ordered Hg₀.₅Zn₀.₅S (No. 186) by Stillinger-Weber (force field) -> softest optical mode frequency at q = 0 (negative if unstable) 38.84 cm^-1
HP3-silicon(IV) sulfide, -4.5% uniaxial strain parallel to [100] by GGA-PBEsol (remark: without LO-TO splitting) -> top zone-centre optical mode 542 cm^-1 [lab value: unstrained SiS2 (bulk chain structure of edge-sharing tetrahedra, Ibam): highest zone-centre phonon = 630 cm⁻¹ (Raman)]
FeCrNb₂ (No. 123) by TPSS -> density of electronic states g(E) within roughly 0.2 eV on either side of the Fermi level 0.645 states/eV per atom, mean Fermi velocity ⟨vF⟩ 3.152 10⁵ m/s, spin polarization P close to the Fermi level 20.91 %, largest atomic spin magnetic moment 0.746 Bohr magnetons
PbSiGe2 (P-4m2), on the lattice of SnSiGe2 by GGA-PBEsol -> C33 95.18 GPa, C44 32.95 GPa, Poisson's ratio (Voigt–Reuss–Hill average) 0.319, vL (polycrystal) 4.101 km s⁻¹, aggregate shear-wave velocity VS 2.116 km s⁻¹, Debye temperature from elastic constants 242.4 K
GST225 (No. 8) by r²SCAN -> cell volume per atom 31.8 Å^3/atom
KH₂PO₃Te (No. 8), +1.2% uniaxial strain parallel to [010] by SCAN -> E_strain 0.282 meV/atom, σ (uniaxial, tension positive) 0.567 GPa
MoBiCrSb₃ (No. 6), -2.4% uniaxial strain parallel to [100] by PW91 -> magnetic moment per atom 0.80 μB per atom
Sn₂SeCTe₅ (No. 156), at 2 GPa by DFT-LDA (remark: doubtful) -> density of electronic states g(E) within roughly 0.2 eV on either side of the Fermi level 0.224 states/eV per atom
InScBN₃ (No. 164) by HSE -> calculated VBM–CBM gap 0.00 eV
NbTaTiN₃ (No. 12) by r²SCAN -> formation energy per atom -1.41 eV per atom
Bi₃AlSc₂ (No. 187) by r²SCAN -> density of electronic states g(E) within roughly 0.2 eV on either side of the Fermi level 0.286 states/eV per atom
NiPt₂Co₂Fe₅ (No. 123) by GGA-PBEsol -> a 2.664 Å, c lattice constant 16.81 Å, crystal density 11.78 g/cm3, avg. NN distance rNN 2.483 Å, shortest Ni–neighbor distance in the first coordination shell 2.486 Å, longest Ni bond length in the first coordination shell 2.664 Å
N-phase sodium metaniobate by mBJ -> CBM effective mass 1.06 m_e
NbHfSr₂O₆ (No. 123) by SevenNet-l3i5 (machine-learned potential) -> cell volume per atom 14.0 Å^3/atom
ordered Mg₀.₇₅Cd₀.₂₅ (No. 221), +2.4% uniaxial strain parallel to [001] by SCAN -> calculated VBM–CBM gap 0.00 eV
LaYAl2O6 (R32) by MACE-MPA-0 (machine-learned potential) -> softest optical mode frequency at q = 0 (negative if unstable) -76.39 cm^-1
Al₂NP (No. 156) by MACE-MPA-0 (machine-learned potential) -> C44 53.90 GPa, Poisson's ratio (Voigt–Reuss–Hill average) 0.300, Vickers hardness (empirical model) 8.209 GPa, vL (polycrystal) 8.394 km s⁻¹, aggregate shear-wave velocity VS 4.485 km s⁻¹, Debye temperature from elastic constants 602.2 K
GaScN2 (P3m1) by GGA-PBEsol (remark: doubtful: it includes the strain energy of another functional's geometry) -> formation energy per atom -1.30 eV per atom
L12-ordered Pt₃Cu, +3.6% [110]/[001] shear strain by MEAM (force field) -> E_strain 4.139 meV/atom, shear stress 2.564 GPa
ordered In₀.₆₂₅Ga₀.₃₇₅Se (No. 156) by DFT-LDA (remark: doubtful: it includes the strain energy of another functional's geometry) -> formation energy per atom -0.48 eV per atom
MnAl4 (Im-3m), on the lattice of MnGa4 by GGA-PBE -> largest atomic spin magnetic moment 0.984 Bohr magnetons
Ti2CSi (R-3m), -1.6% biaxial strain in the (0001) plane by GGA-PBEsol -> out-of-plane strain ε⊥ for the (0001) orientation 1.107 %
M'-type yttrium orthotantalate, ε_biax = -1.6% in the (001) plane by GGA-PBE -> CBM effective mass 1.86 m_e
cubic dimagnesium germanide, at 1.5 GPa by DFT-LDA -> cell volume per atom 20.6 Å^3/atom